| Crystal | Space group | System | Functional | Result | lab value |
|---|---|---|---|---|---|
| Ge$_{2}$Te$_{3}$ | P1, no. 1 | - | r2SCAN+rVV10 | cell volume per atom 36 Å³/atom | - |
| Pt$_{3}$V | P6$_{3}$/mmc, no. 194 | spin polarisation off | GGA-PBE | ΔE$_{f}$ -0.4 eV/atom | Pt3V (I4/mmm): formation enthalpy = -110 kJ/mol (direct synthesis calorimetry at 1473 K) |
| GaGeTe | R$\bar{3}$m, no. 166 | - | GGA-PBE | magnetic moment 0.0 μB per atom | - |
| Ni$_{2}$Y$_{2}$Ca$_{3}$ | P$\bar{6}$m2, no. 187 | - | r²SCAN | magnetic moment 0.0 μB per atom | - |